Simulation summary

Task: estimate the r2SCAN meta-GGA result for FePdCu2 [P4mm, no. 99].
Answer: density of states within about 0.2 eV of the Fermi energy 0.504 states/eV per atom, ⟨vF⟩ 4.991 10⁵ m/s, spin polarization near EF -41.74 % and maximum spin magnetic moment on a single atom 3.188 μ_B

Q: What does r2SCAN meta-GGA give for Li3NbS3Te [R3m, no. 160] (-2% isotropic strain within the (0001) plane)?
A: The a is 8.847 Å, the cell parameter along the c axis is 10.26 Å, the crystal density is 2.418 g cm⁻³, the mean nearest-neighbour distance is 2.390 Å, the minimum first-shell distance around Te is 2.617 Å and the first-shell Te bond distance (max.) is 2.877 Å.

Task: estimate the DFT (PBEsol) result for TiWGeSi3 [C2, no. 5].
Answer: electron-phonon resistivity at 300 K 30 μΩ·cm

Q: What does HSE06 hybrid DFT give for Rb2K2CdP2 [R-3m, no. 166]?
A: The theoretical band gap Eg is 1.4 eV.

Q: What does r²SCAN+D3(BJ) give for S [P3221, no. 154]?
A: The theoretical band gap Eg is 2.2 eV.
Experiment gives S (Fddd) a band gap of 2.5 eV.

Task: estimate the SCAN result for ordered Ti0.75Hf0.25 [Amm2, no. 38] (remark: doubtful: it includes the strain energy of another functional's geometry).
Answer: enthalpy of formation 0.0 eV atom⁻¹

Q: What does r²SCAN+rVV10 give for β-BeO (-1.2% isotropic strain within the (001) plane)?
A: The theoretical band gap Eg is 8.2 eV.
In the lab, unstrained BeO (wurtzite, P63mc) shows a band gap of 10.6 eV.

Task: estimate the rVV10 result for Pb4Te2Br3Cl [Cm, no. 8].
Answer: hole conductivity effective mass (directional harmonic mean) 0.692 mₑ, G_VRH 11.31 GPa, Hill-averaged Young's modulus 29.29 GPa, highest Γ-point phonon frequency of the simulation cell 149.1 cm-1, mixing enthalpy with respect to R-3m Pb2TeBr2 and R-3m Pb2TeCl2 1.566 meV atom⁻¹ and νH 0.295

Task: estimate the SevenNet-l3i5+D3(BJ) (machine-learned potential) result for Ta2S5 [C2/c, no. 15].
Answer: V/N 20 Å³ per atom

Task: estimate the DFT (PBEsol) result for Mg4Rh2SnGe [P-6m2].
Answer: C33 126.1 GPa, C44 45.99 GPa, νH 0.285, polycrystalline longitudinal sound velocity 5.231 km/s, transverse sound velocity vt of the polycrystalline aggregate 2.869 km/s and θD from elastic constants 362.7 K

Q: What does HSE06 hybrid DFT give for In2Ga3AsP4 [Imm2]?
A: The theoretical Eg^dir is 1.588 eV and the hole conductivity effective mass (directional harmonic mean) is 0.209 mₑ.

Task: estimate the WC result for MgNi2In [P4/mmm, no. 123].
Answer: density of states within about 0.2 eV of the Fermi energy 0.595 states/eV per atom and ⟨vF⟩ 4.935 10⁵ m/s

Q: What does AM05 give for Ba2Mg3Ge [R-3m]?
A: The density of states within about 0.2 eV of the Fermi energy is 0.712 states/eV per atom.

Q: What does SevenNet-l3i5 (machine-learned potential) give for AgCuCl6 [P312, no. 149]?
A: The V/N is 22 Å³ per atom.

Task: estimate the DFT-LDA result for Na2LiSbSe4 [I-4, no. 82] (remark: doubtful: it relaxed to a cell whose proportions differ from the given one's by over 8%).
Answer: enthalpy of formation -0.7 eV atom⁻¹

Q: What does BEEF-vdW give for AgSn5 [Cmmm] (remark: doubtful: it relaxed to a cell whose proportions differ from the given one's by over 8%)?
A: The enthalpy of formation is 0.1 eV atom⁻¹.

Task: estimate the SevenNet-0 (machine-learned potential) result for Y3PtAl3Si2 [P-62m].
Answer: C44 31.89 GPa, νH 0.371, polycrystalline longitudinal sound velocity 4.564 km/s, transverse sound velocity vt of the polycrystalline aggregate 2.064 km/s and θD from elastic constants 257.0 K

Task: estimate the GLLB-SC result for PbSiS4 [I-4, no. 82] (in the GeSiS4 lattice).
Answer: theoretical band gap Eg 1.8 eV

Task: estimate the PET-OMat-S (machine-learned potential) result for Sn7Ge3PbSi [P3m1, no. 156] (P = 3 GPa).
Answer: lowest Γ-point phonon frequency excluding acoustic modes (imaginary reported as negative) 20.63 cm-1

Task: estimate the PET-MAD-S 1.6 (machine-learned potential) result for cubic CdO2.
Answer: V/N 12 Å³ per atom

Task: estimate the PET-MAD-S 1.6 (machine-learned potential) result for V2W3N5 [P-6m2, no. 187].
Answer: enthalpy of formation -0.7 eV atom⁻¹

Task: estimate the DFT (PBEsol) result for orthorhombic tridymite (SiO2) [C2221, no. 20].
Answer: V/N 15 Å³ per atom
Experiment gives it a volume of 15.08 Å³/atom (diffraction).

Q: What does DFT (PBEsol) give for Mg2SiO4 [Fd-3m] (+3% biaxial strain in the (110) plane)?
A: The V/N is 10 Å³ per atom.
Measurements on unstrained Mg2SiO4 (Fd-3m) find a volume of 9.36 Å³/atom (diffraction).

Task: estimate the r2SCAN meta-GGA result for Cd2HgSTe2 [Cm].
Answer: mean distance between the Hg site and its first-shell neighbors 2.588 Å